Benchmark for EuMn2P2 (P-3m1)

### Band gap
| source | value | notes |
|---|---|---|
| HSE | 0.10 eV | calculated |
| r²SCAN | 0.00 eV | calculated |
| experiment | 0.68 eV | trigonal CaAl2Si2-type, single crystal, 300 K, FTIR transmission |